{"formula": "Na₂AlGaSe₂Te₂", "case": "free-standing 2D crystal", "xc": "DFT-PBEsol", "work function Φ [eV]": 3.85}
{"formula": "YTaO₄", "sg": "C2/c", "measured": "YTaO4 (P2/c): volume = 12.22 Å³/atom (diffraction)", "xc": "PET-OMAD-S (machine-learned potential)", "volume [Å³/atom]": 21.7}
{"formula": "Cs₂O", "sg": "R-3m", "xc": "PBE+D3", "remark": "doubtful: it relaxed to a cell whose proportions differ from the given one's by over 8%", "effective mass of electrons [m0]": 0.34}
{"formula": "B2 RbI", "measured": "RbI (Fm-3m): volume = 49.47 Å³/atom (diffraction)", "xc": "DFT-PBEsol", "volume [Å³/atom]": 41.2}